[HSE06] rock-salt EuS (Fm-3m): electronic dielectric constant = 5.97 [measured: electronic permittivity = 5 (infrared reflectivity)]
[r2SCAN+rVV10] rocksalt sodium hydride: average volume per atom = 13.6 Å^3/atom [measured: volume = 14.53 Å³/atom (diffraction)]
[BEEF-vdW] sylvanite AuAgTe₄: bulk modulus B0 = 26 GPa [measured: bulk modulus = 41.1 GPa (low-pressure monoclinic P2/c, single crystal, 300 K, high-pressure XRD)]
[BLYP] Heusler Ni2VSn (Fm-3m): average volume per atom = 14.6 Å^3/atom [measured: volume = 13.74 Å³/atom (diffraction)]
[revPBE] chalcopyrite copper aluminum disulfide (I4̄2d, #122): calculated electronic band gap = 1.60 eV [measured: band gap = 3.46 eV (chalcopyrite)]
[optB88-vdW] L12 LuPt3 (Pm-3m): a = 4.085 angstrom [measured: a = 4.027 Å (X-ray powder diffraction)]
[rev-vdW-DF2] Au₂Tm (I4/mmm, #139): formation enthalpy = -0.94 eV/atom
[revPBE] Ni (Fm-3m): magnetic moment per atom = 0.66 μ_B/atom [measured: saturation moment per atom = 0.6 μB (bulk value)]